Simulation summary

crystal, space group, system, experiment, functional, remark, result
BaNi2SnSb, P4/nmm, -, -, r²SCAN, -, volume per atom 21.9 Å^3/atom
Ti8C4O3, C2/m, "S-on-C substitution (site 3 of 3), 1/8 substitution", -, r²SCAN+SOC, doubtful: it includes the strain energy of another functional's geometry, energy of substitution 0.41 eV
ZnIrF6, R-3, "Nb substituting for Ir, 1 in 4", -, r²SCAN, doubtful, energy of substitution -9.10 eV
paramontroseite VO2, Pnma, -, volume = 11.21 Å³/atom (diffraction), SevenNet-l3i5 (machine-learned potential), -, volume per atom 11.4 Å^3/atom
ordered Hf0.5Zr0.5N, P-6m2, -, -, r²SCAN, -, unit-cell parameter a 3.164 Å; unit cell dimension c 5.460 Å
NaZr2AsTe2, R-3m, -, -, GGA-PBEsol, -, C33 82.18 GPa; C44 31.14 GPa; VRH Poisson's ratio 0.269; aggregate compressional wave velocity V_P 4.017 km/s; shear sound speed (polycrystalline) 2.258 km/s; Debye temperature Θ_D from the average sound velocity 257.7 K
barium tantalum niobium oxide Ba2Ta5Nb3O12, Fmmm, -, -, GGA-PBEsol, -, volume per atom 12.8 Å^3/atom
sodium yttrium thallium chloride NaYTl2Cl6, R-3, "(11-20)-oriented surface, 11.3-Å-thick slab", -, GGA-PBEsol, -, surface energy 0.26 J m⁻²
Ni5GeAs2, Immm, -, -, GGA-PBEsol, -, electronic DOS in a window of about ±0.2 eV centered on the Fermi energy 0.682 states/eV per atom; Voigt–Reuss–Hill shear modulus 60.82 GPa; Young's modulus (Voigt–Reuss–Hill average) 163.9 GPa; VRH Poisson's ratio 0.348; aggregate compressional wave velocity V_P 5.504 km/s; shear sound speed (polycrystalline) 2.660 km/s
Mg2Sn3O8, C2/m, -, -, WC, doubtful, hole effective mass (harmonic mean over directions) 2.207 m_e
Ba2Pd2SeS3, Pm, -, -, r²SCAN, -, calculated density 5.179 g/cm^3; average distance from each atom to its closest neighbor 2.583 Å; unit-cell parameter a 6.372 Å; b lattice parameter 5.693 Å; unit cell dimension c 6.456 Å; conventional unit cell angle β 114.9 deg
CuAgGeS3, P1, -, -, PBEsol+D3(BJ), doubtful: it includes the strain energy of another functional's geometry, "energy of mixing ΔE_mix (reference states: Cu2GeS3 and Ag2GeS3, both in space group Cc) 6.822 meV atom⁻¹"
Ba2CdB2O6, C2/m, "(100)-oriented surface, 4.2-Å-thick slab", -, r²SCAN+D3(BJ)+SOC, -, surface energy 0.99 J m⁻²
Ti6GaSn2, P31m, "neutral Ga-on-Sn antisite, 27-atom cell", -, GGA-PBEsol, -, average outward breathing displacement of the defect's nearest neighbours -0.072 Å; displacement d_max of the most displaced host atom 0.094 Å
platinum nickel silicide PtNiSi, P4/nmm, -, -, HSE06, -, electronic DOS in a window of about ±0.2 eV centered on the Fermi energy 0.086 states/eV per atom
titanium trialuminide, I4/mmm, "Mg-on-Ti substitution (site 1 of 2), dopant: Mg, 25%", -, r²SCAN, -, unit-cell parameter a 3.874 Å; unit cell dimension c 34.15 Å; average nearest-neighbor distance at the 12-coordinate dopant site 2.881 Å; relative change in volume per atom 2.762 %
ordered AlP0.4Sb0.6, R3m, -, -, HSE06, -, heat of formation -0.38 eV atom⁻¹
zirconium nickel silicide Zr2NiSi2, C2/m, "(010)-oriented surface, 5.8-Å-thick slab", -, HSE06, doubtful: it includes the strain energy of another functional's geometry, surface energy 2.52 J m⁻²
intermetallic V2Rh3, Immm, "(110)-oriented surface, 8.6-Å-thick slab", -, HSE06, doubtful: it includes the strain energy of another functional's geometry, surface energy 2.37 J m⁻²
sodium bismuth hafnium oxide NaBiHf2O6, C2/m, -, -, HSE06, -, calculated width of the largest electronic gap close to E_F 4.391 eV; calculated energy gap between occupied and unoccupied states 4.391 eV
intermetallic Hf4CuZn3, P4/mmm, "neutral antisite Cu on the Hf sublattice (14-fold site), 32-site supercell", -, r²SCAN, -, average outward breathing displacement of the defect's nearest neighbours -0.106 Å; displacement d_max of the most displaced host atom 0.237 Å
intermetallic Ir2Rh3, P21/m, "(010)-oriented surface, 7.6-Å-thick slab", -, r²SCAN, -, work function 5.31 eV
SrGe2I6, C2/m, "2D slab, 2 ML", -, LDA, -, conduction band minimum below the vacuum level 4.05 eV
intermetallic V2WFe, Fm-3m, "neutral Fe vacancy, 32-atom cell, μ_i = μ_i(pure element)", -, r²SCAN, -, E_f 2.99 eV